| compound | symmetry | system | measured | functional | volume [Å³ per atom] |
|---|---|---|---|---|---|
| Au2HfSe4Tl2 | C222 | non-spin-polarized | - | r2SCAN+rVV10 | 27.1 |
| As2Co2Sr | I4/mmm | - | - | r²SCAN | 18.2 |
| BF6IPb2 | Cm | - | - | optB86b-vdW | 18.2 |
| O6ReTa | R-3 | - | - | r²SCAN | 13.3 |
| Cs2F5HV2 | Ama2 | - | - | r2SCAN+U | 16.5 |
| Na2CdPb | Cmcm | - | Na2CdPb (F-43m): volume = 25.22 Å³/atom (diffraction) | r²SCAN | 29.0 |
| Au2Cs2Hg | P-4m2 | - | - | GGA-PBE | 43.1 |
| Sr2CuZn2As3 | P63/mmc | - | - | HSE | 22.6 |
| Ca3HgTl | Pmc21 | - | - | r²SCAN | 31.0 |
| MnO6RhY2 | P2_1/c | - | - | GGA-PBE | 11.4 |
| AcI3 | I4/m | - | - | r²SCAN | 52.9 |
| C3Hf2STi2 | P6_3/mmc | - | - | r²SCAN | 12.5 |